Simulation summary

According to GAM, stannite Cu2ZnGeSe4 (I-42m) (uniaxial strain ∥ [110]: +3%) has a V/N of 24.4 Å3/atom. Measurements on unstrained Cu2ZnGeSe4 (I-42m) find a volume of 21.73 Å³/atom (diffraction).
At the HSE06+D3 level, C3H3N7O3 (P-1) (biaxially strained by +0.8% in the (100) plane) shows a V/N of 11.1 Å3/atom. In the lab, unstrained C3H3N7O3 (P-1) shows a volume of 10.86 Å³/atom (150 K, diffraction).
At the optPBE-vdW level, TaV2Ge2 (P4/mbm) (uniaxial strain ∥ [100]: +2%) shows a V/N of 15.2 Å3/atom.
At the OFR2 level, GeTiO3 (P4mm) shows a V/N of 12.3 Å3/atom.
According to DFT (LDA), Xe (Fmmm) has a V/N of 54.4 Å3/atom.
According to r2SCAN+D3(BJ), C4H6O (C2/c) (remark: doubtful: two programs disagree under rVV10) has a V/N of 8.3 Å3/atom. When C4H6O (C2/c) is measured, the volume is 9.19 Å³/atom (200 K, diffraction).
According to rev-vdW-DF2, SrAg2SeTe (P3m1) has a V/N of 27.4 Å3/atom.
At the rev-vdW-DF2 level, LiO2Br (P4_2/ncm) (biaxially strained by -2.4% in the (001) plane) shows a V/N of 13.9 Å3/atom.
According to MACE-MPA-0 (machine-learned potential), Cr6N (P-31m) has a V/N of 11.2 Å3/atom.
According to DFT (LDA), Se (R-3m) (at 1.5 GPa) has a V/N of 22.4 Å3/atom. As measured, Se (P21/c) at ambient pressure has a volume of 29.25 Å³/atom (150 K, diffraction).
According to SevenNet-0+D3(BJ) (machine-learned potential), In3Ga4P3Sb4 (R3m) (2 GPa) has a V/N of 26.2 Å3/atom.
At the DFT-PBEsol level, BaAgPO4 (I-4) shows a V/N of 18.5 Å3/atom.
According to PET-OMat-S (machine-learned potential), MgCu3S3Te (P3m1) has a V/N of 20.8 Å3/atom.
At the hybrid DFT (HSE06) level, Ba3Sr2CaPd3Ag3 (C2) (biaxially strained by -2% in the (100) plane) shows a V/N of 30.6 Å3/atom.
At the DFT-PBEsol level, Pb2KCuS2F2 (P-4m2) shows a V/N of 19.5 Å3/atom.
According to r2SCAN+D3(BJ), AsS (F-43m) has a V/N of 25.4 Å3/atom. Experiment gives AsS (P21/c) a volume of 25.03 Å³/atom (293 K, diffraction).
According to DFT-PBEsol, Ti3MoRu3Co (P4mm) has a V/N of 13.9 Å3/atom.
At the DFT (r2SCAN) level, Mg2Cd3ZnSe6 (P2/m) shows a V/N of 22.2 Å3/atom.
According to r2SCAN-L, tetrataenite (FeNi) has a V/N of 11.2 Å3/atom. Measurements on FeNi (P4/mmm) find a volume of 11.49 Å³/atom (diffraction).
According to DFT-PBEsol, UPt2Sn (P63/mmc) (+2.4% biaxial strain in the (0001) plane) has a V/N of 21.3 Å3/atom.
According to DFT-PBEsol, Rb2NiH4 (I4/mmm) has a V/N of 19.2 Å3/atom.
At the HISS level, ordered LaGe0.25Si0.75 (Pmm2) (biaxially strained by +0.75% in the (001) plane) shows a V/N of 26.3 Å3/atom.
At the PET-OMAD-S (machine-learned potential) level, Ag2CdGeS3Te (P1) shows a V/N of 24.1 Å3/atom.
According to hybrid DFT (HSE06), CrAu2 (Pnma) (at 12 GPa) has a V/N of 15.8 Å3/atom.
At the rev-vdW-DF2 level, SrGe2I6 (C2/m) (biaxially strained by -2% in the (001) plane) shows a V/N of 38.5 Å3/atom.
According to DFT (r2SCAN), Pb2FeTaO6 (P4/mmm) (biaxially strained by -2.4% in the (110) plane) (remark: not the ground state) has a V/N of 12.5 Å3/atom.
According to hybrid DFT (HSE06), CuNiAl (P3m1) has a V/N of 12.6 Å3/atom.
According to HSEsol, In7GaP5Sb3 (R3m) (biaxially strained by +0.75% in the (0001) plane) has a V/N of 27.7 Å3/atom.
According to PET-OMat-S (machine-learned potential), V7Mo2 (C2/m) (2 GPa) has a V/N of 13.8 Å3/atom.
At the r2SCAN+D3(BJ) level, Al2GaSe3 (C2/m) shows a V/N of 25.0 Å3/atom.
According to hybrid DFT (HSE06), Cs2BaSrTe2F2 (P4mm) (6 GPa) has a V/N of 28.2 Å3/atom.
At the DFT (r2SCAN) level, Zr2CrAg (P4/mmm) shows a V/N of 18.6 Å3/atom.